First-principles data

[DFT (PBEsol)] hexagonal VCoSi [P-62m], lattice fixed to that of TiCoSi: total magnetic moment per atom = 0.27 Bohr magnetons per atom
[DFT (PBE)] tetragonal FePt2Ni9 [P4/mmm]: computed energy band gap = 0.00 eV
[PBE+D3(BJ)] cubic CdTe, -0.5% axial strain in the [111] direction (remark: without LO-TO splitting): ω_max(Γ) = 145 1/cm [observed: unstrained CdTe (F-43m): highest zone-centre phonon 141 cm⁻¹ (Raman scattering)]
[PET-OMat-S (machine-learned potential)] hexagonal Ti5Sn3 [P63/mcm], (0001) plane strained biaxially by +1.2%: cell volume per atom = 19.6 Å3/atom [observed: unstrained Ti5Sn3 (P63/mcm): volume 19.13 Å³/atom (diffraction)]